First-principles data

[r2SCAN] Ta3AsSe3 in P63/m: V/N = 21.4 Å³/atom
[r2SCAN] Co₄GeAs₃ in Pm, monoclinic: V/N = 13.0 Å³/atom
[r2SCAN] ReAlSi in P4/nmm, tetragonal: V/N = 13.5 Å³/atom
[r2SCAN] LaTaB₄ in P6/mmm, hexagonal: V/N = 11.1 Å³/atom
[r2SCAN+rVV10] cerium tetrabromide (CeBr₄) in C2/m, monoclinic: V/N = 33.8 Å³/atom
[r2SCAN] Ca3B2S6 in C2/c: V/N = 20.7 Å³/atom
[r2SCAN] PaGeSe in I4/mmm: V/N = 22.1 Å³/atom
[r2SCAN] La8AuAl2 in C2/m: V/N = 31.7 Å³/atom
[r2SCAN+rVV10] LaCeBr₆ in Amm2, orthorhombic: V/N = 30.4 Å³/atom
[r2SCAN] La6YIn in P4/mmm: V/N = 35.1 Å³/atom
[r2SCAN+U] Li₂Ni₂PdO₆ in C2/m, monoclinic: V/N = 9.7 Å³/atom
[r2SCAN+rVV10] C₁₀H₈CuN₁₀ in P2₁/c, monoclinic: V/N = 10.9 Å³/atom
[r2SCAN] SrMg2 in Imma: V/N = 33.1 Å³/atom [lab value: SrMg2 (P63/mmc): volume = 31.40 Å³/atom (diffraction)]
[r2SCAN] Sr₉Tl₄H in I4/m, tetragonal: V/N = 36.2 Å³/atom
[r2SCAN] HgTl₂Pb₂ in I4/mmm, tetragonal: V/N = 29.9 Å³/atom
[r2SCAN] Nb2V3Rh in P63/mmc: V/N = 15.1 Å³/atom
[r2SCAN] Zr₆MnAg in I4/mmm, tetragonal: V/N = 21.2 Å³/atom
[r2SCAN+rVV10] CsLiB₂Br₈ in R3̄, rhombohedral: V/N = 27.5 Å³/atom
[r2SCAN] AuGa in Pnma, orthorhombic: V/N = 17.7 Å³/atom [lab value: volume = 17.14 Å³/atom (diffraction)]
[r2SCAN+rVV10] C16H28N2NiO8 in P-1: V/N = 7.7 Å³/atom
[r2SCAN] La₆AlGe₂ in Immm, orthorhombic: V/N = 31.2 Å³/atom
[r2SCAN] Nb4InC2Sb in P-6m2: V/N = 15.9 Å³/atom
[r2SCAN] Sr₃CaU₂N₆ in C2/m, monoclinic: V/N = 16.4 Å³/atom
[r2SCAN] Ca₂AgZnF₈ in P1̄, triclinic: V/N = 13.1 Å³/atom
[r2SCAN+rVV10] CsInPu₂Cl₈ in P2/m, monoclinic: V/N = 33.8 Å³/atom
[r2SCAN] Ti5Sb8 in I4122: V/N = 21.5 Å³/atom
[r2SCAN] PdPt₅Ag₂ in I4/mmm, tetragonal: V/N = 15.7 Å³/atom
[r2SCAN+rVV10] ordered Y₂Se₀.₂₅S₀.₇₅ in R3̄m, rhombohedral: V/N = 26.3 Å³/atom
[r2SCAN] V5MnSi2 in P-4m2: V/N = 12.4 Å³/atom
[r2SCAN] Mn₂ZnGa₂ in C2/m, monoclinic: V/N = 15.6 Å³/atom
[r2SCAN] ZrRhIn2 in Cmcm: V/N = 20.1 Å³/atom
[r2SCAN] Ca₈Ir₂Sn in C2, monoclinic: V/N = 31.4 Å³/atom